GGA-PBE predicts that BaGeMoO6 (#149) has a bulk elastic modulus of 91 GPa.
r²SCAN gives cubic perovskite CaNbO3 (Pm-3m) a bulk elastic modulus of 194 GPa.
MACE-MPA-0 (machine-learned potential) gives cubic antiperovskite MgCNi3 a bulk elastic modulus of 167 GPa. When it is measured, the bulk modulus is 156.9 GPa (powder, synchrotron XRD in a diamond anvil cell to 32 GPa).
PET-OMat-S (machine-learned potential) gives NiLi2P2O7 (#74) a bulk elastic modulus of 31 GPa.